We ran r²SCAN on orthorhombic yttrium metaborate in Ibam, orthorhombic and found that its magnetic moment per atom is 0.00 μ_B/atom.
We ran r²SCAN+rVV10 on trigonal NiIrGa₃ in P3m1, trigonal and found that its magnetic moment per atom is 0.00 μ_B/atom.
We ran r²SCAN on Sr3HfGe2O9 in P-3m1 and found that its magnetic moment per atom is 0.00 μ_B/atom.
When CrCo3 in P63/mmc is calculated with OFR2, the magnetic moment per atom is 0.24 μ_B/atom.
When PbCu4Au3O12 in Cmmm is calculated with r²SCAN, the magnetic moment per atom is 0.00 μ_B/atom.
When tetragonal Co₂CuIn₇ in I4/mmm, tetragonal is calculated with r²SCAN+rVV10, the magnetic moment per atom is 0.00 μ_B/atom.
When RaBiO3 in Pm-3m is calculated with r²SCAN+rVV10, the magnetic moment per atom is 0.00 μ_B/atom.
We ran HSE on Ru2TiGe in Fm-3m and found that its magnetic moment per atom is 0.00 μ_B/atom.
When hexagonal Ta₃AsS₆ in P6₃22, hexagonal is calculated with r²SCAN+rVV10, the magnetic moment per atom is 0.00 μ_B/atom.
We ran r²SCAN on trigonal Ti₂Pb₂N in P3̄m1, trigonal and found that its magnetic moment per atom is 0.00 μ_B/atom.
We ran r²SCAN on orthorhombic NbMoBC in Cmcm, orthorhombic and found that its magnetic moment per atom is 0.00 μ_B/atom.
We ran r²SCAN on orthorhombic ZrRu₂B₂ in Fddd, orthorhombic and found that its magnetic moment per atom is 0.00 μ_B/atom.
When Sr4Ru4O11 in Pm is calculated with r²SCAN, the magnetic moment per atom is 0.42 μ_B/atom.
We ran r²SCAN on orthorhombic W₂₂N₂₃ in Cmmm, orthorhombic and found that its magnetic moment per atom is 0.00 μ_B/atom.
When cubic NbFeSn in F4̄3m, cubic is calculated with r²SCAN, the magnetic moment per atom is 0.33 μ_B/atom.
When monoclinic CrTiO₅ in Cc, monoclinic is calculated with r²SCAN, the magnetic moment per atom is 0.00 μ_B/atom.
When Sc3Hf2Ga3 in P63/mcm is calculated with r²SCAN, the magnetic moment per atom is 0.00 μ_B/atom.
When Sr4HfGe3O12 in Im-3m is calculated with r²SCAN, the magnetic moment per atom is 0.00 μ_B/atom.
When monoclinic Mg₂Ge₃O₈ in C2/m, monoclinic is calculated with HSE, the magnetic moment per atom is 0.00 μ_B/atom.
When CeNi16Si7O32 in P-43m is calculated with r²SCAN+U (remark: the magnetic order is undecided), the magnetic moment per atom is 0.00 μ_B/atom.
When trigonal CaGaAlSiN₄ in P3₁, trigonal is calculated with r²SCAN, the magnetic moment per atom is 0.00 μ_B/atom.
When tetragonal MgAl₂SnP₄ in I4̄, tetragonal is calculated with r²SCAN, the magnetic moment per atom is 0.00 μ_B/atom.
We ran r²SCAN on Co2FeAl in P4/mmm and found that its magnetic moment per atom is 1.29 μ_B/atom. Experiment gives Co2FeAl (L2_1 Heusler, partly disordered, Fm-3m) a saturation moment per atom of 1.323 μB (SQUID magnetometry).
When tetragonal Ba₃Y₂H₁₂ in P4/mbm, tetragonal is calculated with r²SCAN, the magnetic moment per atom is 0.00 μ_B/atom.
We ran r²SCAN on rhombohedral Zr₃TiSn₄O₁₂ in R3̄, rhombohedral and found that its magnetic moment per atom is 0.00 μ_B/atom.
When trigonal Ir₂₄Zn₁₃Si₁₁ in P3̄m1, trigonal is calculated with r²SCAN, the magnetic moment per atom is 0.00 μ_B/atom.
When tetragonal W₇Ge in P4/mmm, tetragonal is calculated with r²SCAN, the magnetic moment per atom is 0.00 μ_B/atom.
We ran r²SCAN+U on tetragonal Rb₃Li₂GaMo₄O₁₆ in I4̄2d, tetragonal and found that its magnetic moment per atom is 0.00 μ_B/atom.
We ran HSE06+D3 on tetragonal SrAgCuSiTe₄ in I4̄, tetragonal and found that its magnetic moment per atom is 0.00 μ_B/atom.
We ran r²SCAN+rVV10 on triclinic CsSn₁₅Te₁₅I in P1, triclinic and found that its magnetic moment per atom is 0.00 μ_B/atom.
We ran r²SCAN on rhombohedral Ru₂Rh₃ in R3̄m, rhombohedral and found that its magnetic moment per atom is 0.00 μ_B/atom.
We ran r²SCAN on Pt3GaSi5 in Pmn21 and found that its magnetic moment per atom is 0.00 μ_B/atom.